{"compound": "CsCl-type YZn", "measured": "volume 22.90 Å³/atom (diffraction)", "method": "r²SCAN", "volume per atom [A^3/atom]": 23}
{"compound": "PtIn2", "space_group": "Fm-3m", "measured": "a = 6.366 Å (cubic), density 10.94 g/cm³ (damiaoite)", "method": "PBEsol", "unit-cell parameter a [Å]": 6.374, "mass per unit volume [g/cc]": 10.89, "avg. NN distance rNN [Å]": 2.760}
{"compound": "2H-SnS2", "space_group": "P-3m1", "measured": "band gap 2.21 eV (single crystal, grown by chemical vapor transport)", "method": "r²SCAN+D3(BJ)", "computed energy band gap [eV]": 1.7}
{"compound": "alpha-YC2", "system": "strained +1.5% in shear between [001] and [100]", "method": "MACE-MPA-0 (machine-learned potential)", "remark": "without LO-TO splitting", "highest-frequency Γ mode without LO–TO splitting [cm⁻¹]": 1646}
{"compound": "WGeTi", "space_group": "I4mm", "method": "r²SCAN", "remark": "without LO-TO splitting", "highest-frequency Γ mode without LO–TO splitting [cm⁻¹]": 292}
{"compound": "rhombohedral Sb", "space_group": "R-3m", "measured": "volume 29.96 Å³/atom (4 K, diffraction)", "method": "PBEsol", "volume per atom [A^3/atom]": 30}
{"compound": "LiPb2Sn", "space_group": "Fm-3m", "method": "PET-OMat-S (machine-learned potential)", "volume per atom [A^3/atom]": 28}
{"compound": "YNiSb", "space_group": "F-43m", "method": "GW (G0W0@PBE)", "computed energy band gap [eV]": 0.9}
{"compound": "AuSn3", "space_group": "Pm-3m", "method": "r²SCAN", "⟨vF⟩ [10⁵ m/s]": 10.21}
{"compound": "HfTiC", "space_group": "R3m", "method": "PBEsol", "N(E) within ~0.2 eV of EF [states/eV per atom]": 0.575, "⟨vF⟩ [10⁵ m/s]": 3.266}
{"compound": "ScAl2N3", "space_group": "P3m1", "method": "r²SCAN+SOC", "hole conductivity effective mass (directional harmonic mean) [mₑ]": 1.780}
{"compound": "B2 TiRu", "space_group": "Pm-3m", "system": "+3% biaxial strain in the (110) plane, other dimensions held", "measured": "unstrained TiRu (B2, Pm-3m): band gap 0 eV (a metal, no gap)", "method": "PBE", "computed energy band gap [eV]": 0.0}
{"compound": "Nb3In", "space_group": "Fm-3m", "measured": "Nb3In (Pm-3n): volume 18.64 Å³/atom (diffraction)", "method": "PBEsol", "volume per atom [A^3/atom]": 18}
{"compound": "CaCuSb", "space_group": "P63/mmc", "measured": "volume 23.29 Å³/atom (diffraction)", "method": "r²SCAN", "volume per atom [A^3/atom]": 23}
{"compound": "rock-salt PbSe", "measured": "Poisson's ratio 0.29 (rock salt, ultrasonic sound velocity), longitudinal speed of sound 3200 m/s (300 K, ultrasonic pulse-echo), transverse speed of sound 1.76 km/s (NaCl type), Debye temperature 138 K (200 K, calorimetric)", "method": "PBE", "isotropic Poisson ratio (VRH)": 0.262, "polycrystalline P-wave velocity [km/s]": 3.259, "vt (polycrystal) [km/s]": 1.851, "elastic Debye temperature θD [K]": 197.4}
{"compound": "ZrIr2Zn", "space_group": "Fm-3m", "method": "PBEsol", "E_f [eV per atom]": -0.6}